Calculated properties

| crystal | symmetry | method | bulk modulus [GPa] | shear modulus [GPa] | Young's modulus [GPa] | expt. |
|---|---|---|---|---|---|---|
| Rb5I3BrCl | No. 44 | r²SCAN+rVV10 | 14 | 7 | 17 | - |
| RhPSe | No. 198 | r²SCAN+rVV10 | 165 | 106 | 262 | - |
| AgCa2YSe4 | No. 65 | DFT (r2SCAN) | 55 | 27 | 71 | - |
| SnMo6S8 Chevrel phase | - | DFT (PBEsol) | 88 | 35 | 93 | bulk modulus 84 GPa (high-pressure synchrotron powder diffraction) |
| BaSr3SiI4 | C2/m | r²SCAN+rVV10 | 17 | 10 | 26 | - |
| CuZn2GaTe4 | No. 121 | r²SCAN+rVV10 | 55 | 27 | 69 | - |
| BaU2O7 | No. 139 | DFT (r2SCAN) | 63 | 38 | 96 | - |
| SiO2 | No. 119 | DFT (r2SCAN) | 70 | 35 | 89 | SiO2 (amorphous): Young's modulus 75 GPa (298 K); SiO2 (amorphous, glass): shear modulus 31 GPa; SiO2 (rutile type, P42/mnm): bulk modulus 306 GPa (single crystal, Brillouin scattering) |